First-principles data

Hf$_2$AlSi$_2$ in Immm
functional: DFT (PBEsol)
density of electronic states g(E) within roughly 0.2 eV on either side of the Fermi level: 0.402 states/eV per atom
Voigt–Reuss–Hill shear modulus: 86.83 GPa
Young's modulus (Voigt–Reuss–Hill average): 217.6 GPa
Drude ħω_p (rms average over x, y and z): 4.365 eV
direction-averaged resistivity scaling figure of merit (ρ$_{0λ}$): 15.42 10⁻¹⁶ Ω m²
Poisson's ratio (Hill): 0.253

HfZrTi$_8$Mn$_2$ in P$\bar{1}$
functional: PET-OMat-S (machine-learned potential)
polycrystalline transverse sound velocity: 2.913 km/s
θ$_D$^el: 378.4 K

ordered Sn$_{0.25}$Si$_{0.75}$Pb in Amm2
functional: hybrid DFT (HSE06)
heat of formation: 0.39 eV per atom

ilmenite-type CaSnO$_3$
functional: DFT (PBEsol)
remark: without LO-TO splitting
highest optical phonon frequency at Γ: 601 1/cm

RbRhSe$_2$ in R3m
functional: DFT (PBEsol)
bulk modulus B$_0$: 58 GPa

Mo$_2$Si$_3$C$_5$ in R3m, -1% biaxial strain in the (0001) plane
functional: DFT (r2SCAN)
density of electronic states g(E) within roughly 0.2 eV on either side of the Fermi level: 0.365 states/eV per atom
E(ε) − E(0): 3.253 meV per atom
average in-plane stress (tensile positive): -4.888 GPa

NaCaHgSb in F$\bar{4}$3m
functional: DFT (r2SCAN)
directionally averaged hole effective mass (harmonic mean): 0.157 m0

ZrSn2 in I4/mcm
functional: DFT (PBEsol)
heat of formation: -0.32 eV per atom

MnTe in Cmc2$_1$, -2.4% biaxial strain in the (100) plane
functional: DD-RSH-CAM
net spin moment: 0.00 μB per atom

Ni$_2$P in Fm$\bar{3}$m
functional: DFT (r2SCAN)
mean atomic volume: 11.7 Å³ per atom
experiment: Ni2P (P-62m): volume = 11.17 Å³/atom (diffraction)

CaLa2Ru in R-3m
functional: hybrid DFT (HSE06)
elastic stiffness constant C$_{13}$: 11.37 GPa
elastic stiffness constant C$_{33}$: 36.57 GPa
elastic stiffness constant C$_{44}$: 7.81 GPa
Poisson's ratio (Hill): 0.299
polycrystalline P-wave velocity: 2.883 km/s
polycrystalline transverse sound velocity: 1.545 km/s

Ti$_2$S$_2$SeTe in P3m1
functional: rev-vdW-DF2
calculated electronic band gap: 0.00 eV

Hf$_2$ZrS$_5$Se in Cm
functional: HSE06+D3(BJ)
calculated electronic band gap: 1.36 eV

Hf3ZrO8 in P1
functional: HSE06+BSE
exciton binding energy (lowest direct state): 0.641 eV
excitation energy of the lowest-lying bright excitonic state: 5.447 eV
RI at 589 nm (incl. excitons): 2.276

HfNb$_2$O$_7$ in Pa$\bar{3}$
functional: DFT (r2SCAN)
static dielectric constant ε$_0$: 10.4

HfWZr$_2$C$_4$ in Pmmm, on the lattice of HfWTi2C4
functional: DFT (r2SCAN)
density of electronic states g(E) within roughly 0.2 eV on either side of the Fermi level: 0.280 states/eV per atom